Simulation summary

Q: What does GGA-PBE give for trigonal PbGaSiH (space group P3m1, no. 156)?
A: The atomic volume is 19.0 Å3/atom.

Q: What does PET-OMAD-S (machine-learned potential) give for hcp Re (space group P63/mmc) (+1.2% biaxial strain in the (0001) plane)?
A: The atomic volume is 14.7 Å3/atom.
As measured, unstrained Re (P63/mmc) has a volume of 14.71 Å³/atom (diffraction).

Task: estimate the MACE-MPA-0 (machine-learned potential) result for LiGa (space group Fd-3m) (-2% biaxial strain in the (001) plane).
Answer: atomic volume 15.1 Å3/atom
Measurements on unstrained LiGa (Fd-3m) find a volume of 14.67 Å³/atom (diffraction).

Q: What does GGA-PBEsol give for cubic ZrN?
A: The atomic volume is 11.8 Å3/atom.
As measured, it has a volume of 11.99 Å³/atom (diffraction).

Task: estimate the GGA-PBEsol result for Sr2NH (space group R-3m).
Answer: atomic volume 19.3 Å3/atom

Q: What does PET-MAD-S 1.6 (machine-learned potential) give for tetragonal Pb₂SnSe₂Te (space group I4/mmm, no. 139)?
A: The atomic volume is 30.6 Å3/atom.

Q: What does PET-MAD-S 1.6 (machine-learned potential) give for CuAl2-type AgIn₂?
A: The atomic volume is 22.5 Å3/atom.
Experiment gives it a volume of 22.17 Å³/atom (diffraction).

Q: What does GGA-PBE give for tetragonal GaCu₂ intermetallic (space group I4/mmm, no. 139)?
A: The atomic volume is 13.2 Å3/atom.

Task: estimate the GGA-PBEsol result for zinc telluride (ZnTe).
Answer: atomic volume 27.9 Å3/atom
Experimentally, ZnTe (F-43m) has a volume of 28.22 Å³/atom (diffraction).

Task: estimate the AM05 result for rock-salt YAs.
Answer: atomic volume 23.8 Å3/atom
In the lab, YAs (Fm-3m) shows a volume of 24.21 Å³/atom (diffraction).

Task: estimate the SevenNet-0 (machine-learned potential) result for cubic TiNi₂Zr intermetallic (space group Fm3̄m, no. 225).
Answer: atomic volume 15.2 Å3/atom

Q: What does r²SCAN give for orthorhombic W₂AgPt intermetallic (space group Pmm2, no. 25)?
A: The atomic volume is 15.7 Å3/atom.

Q: What does PET-OMAD-S (machine-learned potential) give for fluorite-type SrF₂ (at a pressure of 6 GPa)?
A: The atomic volume is 14.8 Å3/atom.
In the lab, SrF2 (Fm-3m) at ambient pressure shows a volume of 16.26 Å³/atom (diffraction).

Q: What does r²SCAN give for cubic LiPtAl₂ intermetallic (space group Fm3̄m, no. 225)?
A: The atomic volume is 13.9 Å3/atom.
In the lab, LiPtAl2 (Fm-3m) shows a volume of 13.44 Å³/atom (diffraction).

Q: What does DFT-LDA give for thortveitite-type In₂Si₂O₇?
A: The atomic volume is 11.7 Å3/atom.
As measured, it has a volume of 11.89 Å³/atom (300 K, diffraction).

Q: What does AM05 give for ZrCu2In (space group Fm-3m)?
A: The atomic volume is 16.0 Å3/atom.
Experimentally, it has a volume of 16.15 Å³/atom (diffraction).